First-principles data

ordered Sn0.25Si0.75 (space group No. 160) (under uniaxial strain of +1% in the [11-20] direction) was studied in GFN1-xTB (tight binding) (remark: without LO-TO splitting), where its highest phonon wavenumber at q = 0 (without LO–TO splitting) equals 457 cm⁻¹.
1T-tantalum disulphide was studied in DFT (LDA) (remark: without LO-TO splitting), where its highest phonon wavenumber at q = 0 (without LO–TO splitting) equals 383 cm⁻¹. In the lab, TaS2 (2H, P63/mmc) shows a highest zone-centre phonon of 400 cm⁻¹ (Raman spectroscopy).
Cd2SSe (space group P3m1) (+1.5% uniaxial strain along [0001], other dimensions held) was studied in DFT-PBE (remark: without LO-TO splitting), where its highest phonon wavenumber at q = 0 (without LO–TO splitting) equals 241 cm⁻¹.
P2TaNbO8 (space group I-4m2) was studied in MACE-MPA-0 (machine-learned potential) (remark: without LO-TO splitting), where its highest phonon wavenumber at q = 0 (without LO–TO splitting) equals 967 cm⁻¹.
Within AM05, rutile tin(IV) oxide (remark: without LO-TO splitting) is found to have a highest phonon wavenumber at q = 0 (without LO–TO splitting) of 743 cm⁻¹. Experimentally, it has a highest zone-centre phonon of 777 cm⁻¹ (rutile, single crystal, B2g mode).
ordered Sc0.5In0.5N (space group No. 123) (under uniaxial strain of -1.5% in the [001] direction) was studied in DFT-PBE (remark: without LO-TO splitting), where its highest phonon wavenumber at q = 0 (without LO–TO splitting) equals 519 cm⁻¹.
HfN (hafnium(III) nitride) (space group No. 194) (ε = +1.6% along [0001], all other strain components zero) was studied in DFT-r2SCAN (remark: without LO-TO splitting), where its highest phonon wavenumber at q = 0 (without LO–TO splitting) equals 622 cm⁻¹.
Within DFT-PBE, ordered Ge0.5Si0.5C (space group No. 156) (remark: without LO-TO splitting) is found to have a highest phonon wavenumber at q = 0 (without LO–TO splitting) of 780 cm⁻¹.
Mg3PdAu8 (space group No. 115) was studied in SevenNet-l3i5 (machine-learned potential) (remark: without LO-TO splitting), where its highest phonon wavenumber at q = 0 (without LO–TO splitting) equals 215 cm⁻¹.
tetragonal tungsten silicide (space group No. 139) (under uniaxial strain of -2.4% in the [110] direction) was studied in DFT-PBEsol (remark: without LO-TO splitting), where its highest phonon wavenumber at q = 0 (without LO–TO splitting) equals 447 cm⁻¹. In the lab, WSi2 (I4/mmm) shows a highest zone-centre phonon of 450 cm⁻¹ (film, Raman scattering).
MgZnGa4O8 (space group No. 216) was studied in SevenNet-l3i5 (machine-learned potential) (remark: without LO-TO splitting), where its highest phonon wavenumber at q = 0 (without LO–TO splitting) equals 644 cm⁻¹.
ordered AlP0.5Sb0.5 (space group No. 115) (ε = +2.4% along [100], all other strain components zero) was studied in rev-vdW-DF2 (remark: without LO-TO splitting), where its highest phonon wavenumber at q = 0 (without LO–TO splitting) equals 366 cm⁻¹.
Within Tersoff (force field), zinc-blende gallium monoarsenide (space group No. 216) (-2% (110) biaxial strain) (remark: without LO-TO splitting) is found to have a highest phonon wavenumber at q = 0 (without LO–TO splitting) of 361 cm⁻¹. In the lab, unstrained GaAs (F-43m) shows a highest zone-centre phonon of 269 cm⁻¹ (far-infrared ellipsometry).
Within MACE-MPA-0 (machine-learned potential), YLuAl2O6 (space group No. 164) (-2.4% (0001) biaxial strain) (remark: without LO-TO splitting) is found to have a highest phonon wavenumber at q = 0 (without LO–TO splitting) of 790 cm⁻¹.
CdZn2SSe2 (space group P3m1) (at 1.5 GPa) was studied in DFT-PBEsol (remark: without LO-TO splitting), where its highest phonon wavenumber at q = 0 (without LO–TO splitting) equals 320 cm⁻¹.
Within DFT-PBEsol, ZrSiC2 (space group No. 186) (+2% (0001) biaxial strain) (remark: without LO-TO splitting) is found to have a highest phonon wavenumber at q = 0 (without LO–TO splitting) of 790 cm⁻¹.